We ran GGA-PBEsol on orthorhombic Al₃Ga₃N₄As₂ (Amm2) (at p = 10 GPa) and found that its average volume per atom is 13.5 Å3/atom.
When rhombohedral SiC (R3̄m) is calculated with LAK, the average volume per atom is 11.1 Å3/atom. When SiC (R3m) is measured, the volume is 10.33 Å³/atom (diffraction).
We ran DFT-LDA on cubic BaTiO₃ ((001)-plane biaxial strain: -2%) and found that its average volume per atom is 12.0 Å3/atom. Measurements on unstrained BaTiO3 (Pm-3m) find a volume of 12.89 Å³/atom (diffraction).
When rhombohedral LaYAl₂O₆ (R32) is calculated with SevenNet-l3i5 (machine-learned potential), the average volume per atom is 10.8 Å3/atom.
We ran vdW-DF-cx on rhombohedral LiAg (R3̄m) and found that its average volume per atom is 15.9 Å3/atom. Measurements on LiAg (Pm-3m) find a volume of 15.90 Å³/atom (diffraction).
When rhombohedral ScTaO₂S₂ (R3̄m) is calculated with SevenNet-0 (machine-learned potential), the average volume per atom is 15.4 Å3/atom.
When cubic Mg₃As₂ (Pn3̄m) is calculated with MACE-MPA-0 (machine-learned potential), the average volume per atom is 24.4 Å3/atom. When it is measured, the volume is 22.70 Å³/atom (diffraction).
We ran vdW-DF2 on In (Im-3m) (at 1 GPa) and found that its average volume per atom is 32.8 Å3/atom. When In (I4/mmm) at ambient pressure is measured, the volume is 26.02 Å³/atom (diffraction).
When Pt10GaAlP2 (Pmmm) (-1.5% uniaxial strain along [100]) is calculated with GGA-PBEsol, the average volume per atom is 14.8 Å3/atom.
We ran PET-MAD-S 1.6 (machine-learned potential) on trigonal SrCd₂As₂ (P3̄m1) ((0001)-plane biaxial strain: +2.4%) and found that its average volume per atom is 26.6 Å3/atom.
When trigonal V₂HfCN₂ (P3m1) is calculated with PET-OMAD-S (machine-learned potential), the average volume per atom is 9.6 Å3/atom.
We ran GFN1-xTB (tight binding) on orthorhombic HfSi₂N₄ (Imma) and found that its average volume per atom is 9.9 Å3/atom.
We ran PBE+D3 on tetragonal CaLa₂Cu₂O₆ (I4/mmm) and found that its average volume per atom is 12.8 Å3/atom.
We ran SevenNet-0 (machine-learned potential) on rhombohedral CdZn₄S₅ (R3m) and found that its average volume per atom is 21.3 Å3/atom.
We ran MACE-MPA-0 (machine-learned potential) on monoclinic Ga₃AlSb₄ (Cm) ((001)-plane biaxial strain: +1.2%) and found that its average volume per atom is 30.2 Å3/atom.
When TiSiO4 (F-43m) (at 4 GPa) is calculated with rigid-ion Morse (force field), the average volume per atom is 19.3 Å3/atom.